1. Ni₂PCl (space group P4̄m2, No. 115): PET-OMat-S (machine-learned potential) shear modulus (Hill average) 22.83 GPa, Young's modulus (Hill average) 62.40 GPa, elastic constant C11 110.6 GPa, elastic constant C12 31.95 GPa, elastic constant C13 68.66 GPa, elastic constant C33 205.1 GPa
2. Ti₅C₂N₃ (space group C2/m, No. 12): GFN1-xTB (tight binding) shear modulus (Hill average) 121.9 GPa, Young's modulus (Hill average) 314.3 GPa, Poisson's ratio (Hill average) 0.290, longitudinal speed of sound in a polycrystal 8.767 km/s, transverse speed of sound in a polycrystal 4.771 km/s, elastic Debye temperature 748.9 K; vs expt.: Ti5C2N3 (alloy, Fm-3m): Young's modulus = 459 GPa (298 K, sound velocity), Poisson's ratio = 0.212 (298 K, sound velocity); TiC0.40N0.60 (rocksalt (B1), Fm-3m): shear modulus = 200 GPa (ceramic, 300 K, surface Brillouin scattering)
3. ordered Sc₀.₇₅In₀.₂₅N (space group P4/mmm, No. 123): PET-OMat-S (machine-learned potential) shear modulus (Hill average) 125.0 GPa, Young's modulus (Hill average) 305.3 GPa, elastic constant C11 378.3 GPa, elastic constant C12 68.49 GPa, elastic constant C13 112.5 GPa, elastic constant C33 302.6 GPa
4. cubic cesium manganese trifluoride (space group Pm3̄m, No. 221): PET-OMat-S (machine-learned potential) shear modulus (Hill average) 28.81 GPa, Young's modulus (Hill average) 74.04 GPa, Poisson's ratio (Hill average) 0.285, longitudinal speed of sound in a polycrystal 4.476 km/s, transverse speed of sound in a polycrystal 2.454 km/s, elastic Debye temperature 316.8 K
5. Ca2HfZrO6 (space group P4/mmm): MACE-MPA-0 (machine-learned potential) shear modulus (Hill average) 83.60 GPa, Young's modulus (Hill average) 214.8 GPa, elastic constant C11 271.2 GPa, elastic constant C12 147.8 GPa, elastic constant C13 78.98 GPa, elastic constant C33 339.6 GPa
6. NbMoCo6 (space group P4/mmm): PET-OMat-S (machine-learned potential) shear modulus (Hill average) 116.9 GPa, Young's modulus (Hill average) 296.8 GPa, elastic constant C11 319.1 GPa, elastic constant C12 165.1 GPa, elastic constant C13 161.5 GPa, elastic constant C33 321.3 GPa
7. GaInSe₃ (space group P6₃/mmc, No. 194): PET-OMat-S (machine-learned potential) shear modulus (Hill average) 15.40 GPa, Young's modulus (Hill average) 42.07 GPa, elastic constant C11 74.31 GPa, elastic constant C12 58.45 GPa, elastic constant C13 32.64 GPa, elastic constant C33 77.67 GPa
8. VZnNaO₄ (space group Cmcm, No. 63): PET-OMat-S (machine-learned potential) shear modulus (Hill average) 18.91 GPa, Young's modulus (Hill average) 52.21 GPa, Poisson's ratio (Hill average) 0.381, longitudinal speed of sound in a polycrystal 5.069 km/s, transverse speed of sound in a polycrystal 2.227 km/s, elastic Debye temperature 321.2 K